Simulation summary

HSE06 run on VBO4 (space group I-4) finished: theoretical lowest direct bandgap = 4.50 eV
HSE06 run on triclinic Al7 O23 P5 (space group P1) finished: theoretical lowest direct bandgap = 7.16 eV
HSE06 run on cubic KTaO3 finished: theoretical lowest direct bandgap = 4.23 eV; vs experimental value: smallest direct gap 4.15 eV (295 K, spectroscopic ellipsometry)
HSE06 run on AuS (space group P21/c) finished: theoretical lowest direct bandgap = 1.08 eV
HSE06 run on orthorhombic Mg1 P4 Te1 (space group Pmn2_1) finished: theoretical lowest direct bandgap = 0.45 eV, theoretical band gap with SOC = 0.36 eV
HSE06 run on stannite Cu2HgSiTe4 finished: theoretical lowest direct bandgap = 0.88 eV
HSEsol run on trigonal Cs1 Hg1 Sc1 Se3 (space group P3m1) finished: theoretical lowest direct bandgap = 1.79 eV, theoretical band gap with SOC = 1.65 eV, density = 5.98 g/cm^3, signed distance to the hull of all other phases (positive above) = 68 meV atom⁻¹
HSE06 run on cubic Cl6 Ge1 In2 (space group Fm-3m) finished: theoretical lowest direct bandgap = 3.04 eV, theoretical band gap with SOC = 1.77 eV